Simulation summary

Ca2Ta2O7 in Fd-3m, -4.5% uniaxial strain along [111] by MS0 → volume 12.7 A^3/atom [experiment: unstrained Ca2Ta2O7 (Fd-3m): volume = 12.67 Å³/atom (diffraction)]
LaCuGa₂ in R3̄m, rhombohedral, on the lattice of LaAuGa2 by HSE12s → calculated E_g 0.00 eV
MgGa2SeSTe2 in P1 by DFT-PBEsol → volume 27.4 A^3/atom
zinc-blende CdSe in F4̄3m, cubic by MN15 → calculated E_g 2.47 eV [experiment: band gap = 1.67 eV (zincblende)]
Hf₂Ti₂Ru in R3̄m, rhombohedral by DFT-PBEsol → volume 17.5 A^3/atom
Ba₄GeP in P4/mmm, tetragonal, +5.4% shear strain between [110] and [001] by HISS → DOS within ~0.2 eV of E_F 0.546 states/eV per atom, strain energy 3.192 meV atom⁻¹, shearing stress 0.473 GPa
BaRh₂GaAs in I4mm, tetragonal, -0.5% biaxial strain in the (100) plane by DFT-HSE06 → calculated E_g 0.00 eV
Sc2In3GaN6 in C2/m by DFT (LDA) → electron effective mass m* 0.19 m0
Ca3Ga3Ge2SbO14 in P321 by DFT-PBEsol → bulk modulus B_0 107 GPa
chalcopyrite CuGaSe₂, -0.5% biaxial strain in the (100) plane by r2SCAN+D4 → strain energy 0.300 meV atom⁻¹, ⟨σ_∥⟩ (tension positive) -0.447 GPa
Cs₂GaCl₅ in I4mm, tetragonal by DFT-r2SCAN (remark: without LO-TO splitting) → highest phonon wavenumber at q = 0 (without LO–TO splitting) 344 cm-1
MgBi2O6 in P42/mnm, +3% uniaxial strain along [001] by N12 (remark: without LO-TO splitting) → highest phonon wavenumber at q = 0 (without LO–TO splitting) 626 cm-1
AlVO₄ in C2/m, monoclinic by MS1 → volume 10.7 A^3/atom
Rb2RuO2Cl4 in I4/mmm by evGW@r2SCAN → calculated smallest direct gap 5.182 eV
Ca₂YCu₃ in P4/mmm, tetragonal by DFT-PBEsol → formation energy from the elements -0.08 eV/atom
RhIr₂Mg₃ in P4/mmm, tetragonal by DFT-PBEsol (remark: without LO-TO splitting) → highest phonon wavenumber at q = 0 (without LO–TO splitting) 329 cm-1